Calculated properties

PBEsol gives VTi2Si3C6 (space group P3m1) a volume of 11.3 Å³/atom.
r2SCAN gives Fe6Si (space group R-3m, rhombohedral) (spins ferromagnetic) a volume of 11.4 Å³/atom.
PET-OMat-S (machine-learned potential) gives SrFeBi2O6 (space group R3, rhombohedral) (+1% uniaxial strain along [0001]) a volume of 15.3 Å³/atom.
SevenNet-0 (machine-learned potential) gives Cd2HgZnS4 (space group P1, triclinic) a volume of 24.9 Å³/atom.
MACE-MPA-0 (machine-learned potential) predicts that Ti2Ni12Si7 (space group P-3, trigonal) has a volume of 12.1 Å³/atom.
PBEsol predicts that ordered GaP0.5Sb0.5 (space group P3m1, trigonal) (P3m1 order with 38% unlike pairs) has a volume of 24.2 Å³/atom.
PBEsol gives PbCd3S4 (space group Cm, monoclinic) a volume of 26.3 Å³/atom.
Experimentally, unstrained PdCu3 (Pm-3m) has a volume of 12.56 Å³/atom (diffraction). r2SCAN gives L12 PdCu3 (space group Pm-3m, cubic) (-1.5% uniaxial strain along [110]) a volume of 12.4 Å³/atom.
r2SCAN+D3(BJ) gives HfPtTe4 (space group P2/m, monoclinic) a volume of 28.9 Å³/atom.
SevenNet-l3i5 (machine-learned potential) gives LiUO3 (space group R-3c, rhombohedral) a volume of 13.2 Å³/atom.
r2SCAN predicts that Zr5Se4 (space group I4/m, tetragonal) (-1% uniaxial strain along [110]) has a volume of 22.2 Å³/atom.
r2SCAN+D3(BJ) gives CdI2-type hafnium disulfide a volume of 22.2 Å³/atom.
r2SCAN+D3(BJ) gives CuInSb (space group I4mm, tetragonal) a volume of 20.9 Å³/atom.
In experiments on La3NbO7 (Cmcm), the volume is 15.01 Å³/atom (diffraction). r2SCAN predicts that La3NbO7 (space group Cmcm, orthorhombic) has a volume of 14.9 Å³/atom.
MACE-MPA-0 (machine-learned potential) predicts that Zn2SbTi3O8 (space group R-3m, rhombohedral) (+1% biaxial strain in the (10-10) plane) has a volume of 12.1 Å³/atom.
PET-OMAD-S (machine-learned potential) predicts that NiPdAuZn3 (space group I4/mmm, tetragonal) (-1.5% biaxial strain in the (110) plane) has a volume of 13.3 Å³/atom.